Computed values

At the PBE level, tetragonal InAlP₂ (P4̄m2) (uniaxially strained by -3% along [001], zero transverse strain) (remark: doubtful) shows an electron effective mass m* of 0.27 m₀. According to LDA, tetragonal Mn₂NiCd (P4/mmm) has a density of electronic states g(E) within roughly 0.2 eV on either side of the Fermi level of 0.936 states/eV per atom, an average Fermi velocity of 2.859 10⁵ m/s, a spin polarization around the Fermi energy of -58.85 % and a maximum spin magnetic moment on a single atom of 3.141 Bohr magnetons. At the HSE06 level, orthorhombic HfSiO₄ (hafnium silicate) (Cmmm) shows a computed minimum vertical band gap of 3.411 eV. At the r2SCAN level, orthorhombic CaFeCO₄ (Cccm) shows a net magnetic moment μ of 0.0 Bohr magnetons per atom. At the PET-OMAD-S (machine-learned potential) level, 2H-YCuO₂ (P6₃/mmc) (P = 12 GPa) shows a volume of 14 Å³/atom. At the PBE level, InGaO3 (R32) (-1.2% biaxial strain in the (0001) plane) shows a perpendicular strain ε_⊥ along the (0001) normal of 1.070 %. At the LDA level, InCuS (Cmme) shows an E_f of 0.0 eV per atom. At the LDA level, ReMoSSe3 (P3m1) shows a density of electronic states g(E) within roughly 0.2 eV on either side of the Fermi level of 0.460 states/eV per atom. According to PBE, CuAu2TeS3I (Cm) has an electron effective mass m* of 0.56 m₀. According to MACE-MPA-0 (machine-learned potential), L21 MnNi₂Sb has a volume of 14 Å³/atom. In the lab, MnNi2Sb (Fm-3m) shows a volume of 13.50 Å³/atom (diffraction). At the revTPSS level, tetragonal FePdPt₂ (P4/mmm) (remark: not the ground state) shows a computed energy gap of 0.0 eV. According to MS2, orthorhombic NbAl (Cmmm) has a computed energy gap of 0.0 eV. According to r2SCAN, Mg6CdZnO8 (C2/m) has a direction-averaged hole mass m_h (harmonic mean) of 1.100 m₀. At the PBE level, cubic Mo₃Ni (Pm3̄m) shows a lowest zone-center optical phonon frequency (negative if imaginary) of 178.8 cm^-1. According to PBEsol, monoclinic YSc₃Al₂N₆ (C2) (under biaxial strain of +2% in the (001) plane) has an electron effective mass m* of 0.32 m₀. At the HSE06 level, rhombohedral MgZn₄S₃Se₂ (R3m) shows a computed minimum vertical band gap of 2.888 eV. At the PBE level, rhombohedral CoZrO₃ (R3c) (in the unit cell of MnZrO₃) shows a net magnetic moment μ of 0.0 Bohr magnetons per atom. According to MACE-MPA-0+D3(BJ) (machine-learned potential), monoclinic ZnPbSn₂O₆ (Cm) has a volume of 16 Å³/atom. According to PBE0@PBE, high quartz (silica) has a computed energy gap of 8.2 eV. As measured, SiO2 (phase not stated) has a band gap of 9.1 eV (298 K). According to PBE, W3CrP8 (Cm) has a maximum spin magnetic moment on a single atom of 0.000 Bohr magnetons. At the PET-OMat-S (machine-learned potential) level, tetragonal Pb₃STe₂ (I4/mmm) (I4mm site ordering) shows a volume of 33 Å³/atom. At the Stillinger-Weber (force field) level, Cd5ZnS3Se3 (P3m1) (-0.5% biaxial strain in the (0001) plane) shows an elastic strain energy of 0.522 meV per atom and a half-trace of the in-plane stress tensor (compression negative) of -0.666 GPa. At the PET-MAD-S 1.6 (machine-learned potential) level, TiWAlC (P-6m2) (P-6m2 order with 0% unlike pairs) shows a transverse elastic wave velocity in the polycrystal of 3.686 km s⁻¹ and an elastic Debye temperature θ_D of 508.5 K. According to PW91, Ag3Zn (Pm-3m) (on the lattice of Hg3Zn) has a density of electronic states g(E) within roughly 0.2 eV on either side of the Fermi level of 0.386 states/eV per atom.